First-principles data

| Formula | Space group | System | lab value | Functional | Atomic volume [Å³ per atom] |
|---|---|---|---|---|---|
| ZrRhPdAg | Pmmm | - | - | PET-MAD-S 1.6 (machine-learned potential) | 16 |
| CsNbO3 | R3m | - | CsNbO3 (P21/c): volume = 18.67 Å³/atom (diffraction) | r2SCAN+D3(BJ)-ATM | 15 |
| BaPtCdSn2 | Imm2 | - | - | GGA-PBEsol | 26 |
| In2AlP2As | I-4m2 | at 1 GPa | - | SG4 | 24 |
| CsRb2KI4 | Cmmm | - | - | SOGGA11-X | 50 |
| LiBS2 | I-42d | - | - | HSE | 15 |
| Ga5PAs4 | R3m | - | - | GFN1-xTB (tight binding) | 24 |
| TaNi2Cu | I4/mmm | - | - | MACE-MPA-0 (machine-learned potential) | 13 |
| Sc4Zn3CdSn4 | Imm2 | - | - | N12 | 20 |
| Ga2Al2Te3O3 | Cm | - | - | rVV10 | 21 |
| In5Al3As4Sb4 | R3m | - | - | r2SCAN+D4 | 29 |
| YSc3In2N6 | P3m1 | - | - | r²SCAN | 12 |
| FeAuF6 | R-3 | - | - | HSE | 15 |
| TiTaN2 | P-3m1 | - | - | optB88-vdW | 10 |
| hexagonal Sb2Te | - | - | - | r2SCAN+D3(BJ) | 32 |
| PtNiSi4 | R-3m | - | - | HSE | 14 |
| MnCoIrSn | Pmmm | - | - | MACE-MPA-0 (machine-learned potential) | 15 |
| SrZn2Y | Fm-3m | - | - | rMS-RPBEl | 26 |
| Te3SeO8 | C2 | - | Te3SeO8 (P-1): volume = 14.64 Å³/atom (diffraction) | HSEsol | 14 |
| YPt2Al3 | P6/mmm | - | - | GGA-PBEsol | 17 |
| Ca4GeAs | P4/mmm | - | - | r²SCAN | 29 |
| Ni6Ge2Si | P-62m | - | - | PET-OMat-S (machine-learned potential) | 12 |
| Zn6SeSTe4 | I222 | -2.4% biaxial strain in the (010) plane | - | r²SCAN | 23 |
| Ce3Ni2O6 | I4/mmm | - | - | PET-OMat-S (machine-learned potential) | 13 |